rock-salt burnt lime (Fm-3m)
functional: r2SCAN+rVV10
ρ_calc: 3.41 g/cm^3
E_compound − E_competing phases: -976 meV/atom
crystal binding energy relative to isolated atoms: 5.81 eV/atom
experiment: density = 3.37 g/cm³ (298 K), cohesive energy = 5.5 eV per atom (from formation heats)

triclinic K2SnSe3 (P-1)
functional: DD-r2SCANH with spin-orbit coupling
calculated E_g: 3.35 eV

hexagonal LaCu2 (P6/mmm)
functional: r2SCAN
volume: 20.6 Å³ per atom
experiment: volume = 20.81 Å³/atom (diffraction)

CsCdInF6 (Imma)
functional: r2SCAN
net magnetization: 0.00 μ_B/atom

Ag2CdSiTe4 (I-42m), (001) surface
functional: HSE06, as a correction to r2SCAN+rVV10
HSE06 ionisation potential (IP): 5.00 eV
electron affinity χ of the lowest-energy surface calculated with HSE06: 3.75 eV

MnIr2 (Cmmm)
functional: r2SCAN
largest local moment: 3.44 Bohr magnetons
μ_0M: 0.00 T
absolute value of the spin polarization at E_F: 0.00 %
energy gain of the FM state over the most stable alternative spin configuration: -175 meV per magnetic atom

orthorhombic beryllium aluminium oxide (Pnma)
functional: r2SCAN+U
enthalpy of formation: -3.32 eV/atom
experiment: formation enthalpy = -2301 kJ/mol (298 K, Kubaschewski's thermochemical tables)

triclinic Li2Zn5Si5O16 (P1)
functional: r2SCAN+U
net magnetization: 0.00 μ_B/atom

tetragonal GeSiS4 (I-4)
functional: r2SCAN+rVV10
volume: 22.4 Å³ per atom

orthorhombic Tl4AgBr4F (Immm)
functional: HSE06+D3
enthalpy of formation: -0.90 eV/atom

α-quartz germanium(IV) oxide
functional: r2SCAN
net magnetization: 0.00 μ_B/atom

monoclinic Pb2Ti3O8 (C2/m)
functional: r2SCAN+rVV10
remark: no self-trapped carrier was found
self-trapping energy E_ST of a hole: 0.00 eV

tetragonal Ag3BiTe4 (I-42m)
functional: r2SCAN+rVV10
volume: 33.3 Å³ per atom

rhombohedral Sr4PtO6 (R-3c)
functional: r2SCAN
volume: 14.9 Å³ per atom
experiment: volume = 14.81 Å³/atom (diffraction)

double perovskite Sr2LaBiO6
functional: r2SCAN
bulk elastic modulus: 117 GPa

monoclinic GeCl2F2 (C2/c)
functional: r2SCAN+rVV10
calculated E_g: 5.10 eV

Ag2In2TeSe3 (C2), (110) surface
functional: r2SCAN
surface energy γ: 0.32 J m-2

Li3Nb6O11 (P-3m1)
functional: r2SCAN
bulk elastic modulus: 124 GPa

tetragonal Pd3Al2 (I4/mmm), (112) facet
functional: r2SCAN
vacuum work function: 4.63 eV

tetragonal Hg4TeSeS2 (I-42m)
functional: HSE06
calculated E_g: 0.00 eV

K2Hf(BO3)2 (R-3m), (0001) surface
functional: the study of adsorption in HSE06+D4 (starting from r2SCAN's structures)
HSE06-D4 adsorption energy of OH: 2.444 eV

cubic iridium triantimonide (Im-3)
functional: r2SCAN+rVV10
bulk elastic modulus: 112 GPa
experiment: bulk modulus = 105 GPa (skutterudite, powder, 298 K, Birch fit below 10 GPa, B0' fixed at 6, high-pressure XRD)

chalcopyrite copper aluminium ditelluride
functional: HSEsol
enthalpy of formation: -0.49 eV/atom

TlAg7Cd16Ga8S32 (Cm), (110) surface
functional: r2SCAN
surface energy γ: 0.31 J m-2

orthorhombic tungsten hemicarbide, isolated Ta solute atom
functional: PBEsol
enthalpy of solution of Ta: -1.01 eV
E_sol(Ta) at the solubility limit: -0.09 eV
change in supercell volume due to one Ta atom: 1.6 Å3

monoclinic K2Zn2O3 (P21/c)
functional: the study of doping limits (r2SCAN, against HSE06's band edges)
n-type pinning energy below the CBM: -0.34 eV
p-type doping limit relative to the valence band maximum: 0.24 eV
lower of the n-type and p-type doping limits: -0.34 eV

delafossite LaCuO2 (R-3m)
functional: r2SCAN+rVV10
enthalpy of formation: -2.50 eV/atom

triclinic Ba16Co15GaO48 (P-1)
functional: r2SCAN+U
largest local moment: 1.32 Bohr magnetons
μ_0M: 0.04 T
energy gain of the FM state over the most stable alternative spin configuration: -3 meV per magnetic atom

cubic BaEuHfZrO6 (F-43m)
functional: HSE06
enthalpy of formation: -3.40 eV/atom

monoclinic Zr2CoSi2 (C2/m)
functional: r2SCAN
degree of elongation of the equilibrium particle shape: 1.09
equilibrium morphology flatness: 1.07
relative area of the most exposed facet family in the Wulff construction: 18 %
average surface energy of the equilibrium crystal shape: 2.106 J m-2
ΔE_f (5 nm particle): -0.630 eV/atom
sphericity of the Wulff shape: 0.95

Ca16Al23SbO52 (I-4)
functional: r2SCAN
enthalpy of formation: -3.20 eV/atom

monoclinic Cu4Al3Sb(SO4)8 (C2/m), (11-1) facet
functional: r2SCAN
surface energy γ: 0.31 J m-2